Simulation summary

| Crystal | Space group | System | expt. | Functional | Volume [Å³/atom] |
|---|---|---|---|---|---|
| Mg4IrCu | I422 | at 5 GPa | - | PET-OMAD-S (machine-learned potential) | 16.7 |
| Cd2SeO | P-4m2 | - | - | LAK | 22.9 |
| Bi2OSr4 | I4/mmm | - | - | vdW-DF3-opt1 | 30.6 |
| Al3CuRu2 | Cmmm | - | - | r2SCAN | 13.1 |
| CuLa2Zn | R3m | - | - | rVV10 | 26.6 |
| AlBiS6Sb2 | R3m | - | - | r²SCAN+D3(BJ)-ATM | 23.3 |
| I4KRb2Tl | P2/m | [100] axis strained uniaxially by -1.2% | - | r2SCAN | 47.2 |
| GaVZr | P4/nmm | - | - | PET-OMAD-S (machine-learned potential) | 16.8 |
| AsBSi2 | I-42d | +0.5% (100) biaxial strain | - | MACE-MPA-0 (machine-learned potential) | 16.2 |
| CdHg3S5Zn | R3m | under 1 GPa | - | Stillinger-Weber (force field) | 23.6 |
| SnGeSi4 | P3m1 | -0.8% uniaxial strain along [0001] | - | r2SCAN | 22.7 |
| Bi2Pb3Se6 | R-3m | - | - | rVV10 | 30.2 |
| MoNb2Zn | P4/mmm | - | - | MS0 | 16.2 |
| Co3Fe2Ni | P4mm | - | - | SevenNet-0 (machine-learned potential) | 11.1 |
| CrSi2 | I4/mmm | - | CrSi2 (P6422): volume 12.02 Å³/atom (diffraction) | optB88-vdW | 12.1 |
| CaTe | F-43m | - | CaTe (Fm-3m): volume 31.93 Å³/atom (diffraction) | AFQMC | 44.2 |
| ScCo3Al2 | P4/mmm | - | - | r2SCAN | 12.4 |
| HfNZr3 | Pm-3m | - | - | PBEsol | 18.2 |
| CuRu2W | Cmcm | - | - | PBEsol | 13.4 |
| NiAgAl2 | R3m | - | - | vdW-DF2 | 16.2 |
| Cd2PoS | I-42d | - | - | vdW-DF2 | 34.9 |
| AsGa5PSb3 | Imm2 | - | - | PET-OMAD-S (machine-learned potential) | 25.5 |
| L11 PtCu | R-3m | at 3 GPa | - | rev-vdW-DF2 | 13.7 |
| TlAsF6 (thallium(I) hexafluoroarsenate) | R-3 | -3% (11-20) biaxial strain | - | PBEsol | 15.1 |